First-principles data

With HSE, we obtain for Ba2MgSi2O7 (C2/c) an atomic volume of 15.0 A^3/atom.

With r²SCAN, we obtain for chalcopyrite CuAlSe2 (I-42d) an atomic volume of 21.6 A^3/atom. In experiments on it, the volume is 21.54 Å³/atom (diffraction).

With r²SCAN+U, we obtain for Ho2CoPa4O14 (P42/mnm) an atomic volume of 14.8 A^3/atom.

With r²SCAN, we obtain for KTl2AlF6 (potassium thallium aluminum fluoride) (No. 225) an atomic volume of 16.2 A^3/atom.

Calculations on Ag2HgSnTe4 (silver mercury tin telluride) (No. 82) with r²SCAN+rVV10 yield an atomic volume of 33.3 A^3/atom.

With r²SCAN+rVV10, we obtain for Rb4(O2)Br2 (I4/mmm) an atomic volume of 31.9 A^3/atom.

With HSEsol, we obtain for NaMgP (sodium magnesium phosphide) (No. 215) an atomic volume of 21.1 A^3/atom.

Calculations on K4PdSn4 (P42/n) with GGA-PBE yield an atomic volume of 37.6 A^3/atom.